Computed values

1. NbO6Sr2Ti (space group P4/mmm): PET-MAD-S 1.6 (machine-learned potential) atomic volume 13 Å³ per atom
2. rutile F2Zn (space group P42/mnm): revPBE atomic volume 13 Å³ per atom; vs measured: volume 11.55 Å³/atom (diffraction)
3. BaCaCr2O6 (space group P4/mmm): DFT (PBEsol) (remark: not the ground state) atomic volume 11 Å³ per atom
4. AlGaInP3 (space group P3m1), P3m1 order with 17% unlike pairs: DFT (PBE) atomic volume 23 Å³ per atom
5. S3SeZn4 (space group P-43m): DFT (LDA) atomic volume 19 Å³ per atom
6. Cu3Mn (space group Cmmm): SevenNet-0 (machine-learned potential) (remark: not the ground state) atomic volume 12 Å³ per atom
7. Hf2TiNb2N5 (space group Immm), +1.5% biaxial strain in the (010) plane: DFT (PBE) atomic volume 11 Å³ per atom
8. orthorhombic Sb2Se3 (space group Pnma): PBE+D3(BJ) atomic volume 26 Å³ per atom; vs measured: volume 27.09 Å³/atom (diffraction)
9. Cu2MnSnTe4 (space group I-42m): DFT (PBE) atomic volume 30 Å³ per atom
10. Ge2SnTiO6 (space group P4/mmm): DFT (PBE) atomic volume 13 Å³ per atom
11. Ru3RhCo2Al6 (space group Cmmm), +0.8% biaxial strain in the (001) plane: DFT (PBEsol) atomic volume 13 Å³ per atom
12. CdSSeZn (space group P3m1), +2% biaxial strain in the (0001) plane: CHGNet 0.3.0 (machine-learned potential) atomic volume 25 Å³ per atom
13. AlCuMnZn (space group P4mm), at 4 GPa: MACE-MPA-0 (machine-learned potential) atomic volume 13 Å³ per atom
14. Ge4MoV (space group P6222): DFT (PBE) atomic volume 17 Å³ per atom
15. C3Ge2PbSi4 (space group R3m): optB88-vdW atomic volume 16 Å³ per atom
16. alpha-O3W (space group P4/nmm): DFT (PBEsol) atomic volume 14 Å³ per atom; vs measured: volume 13.83 Å³/atom (diffraction)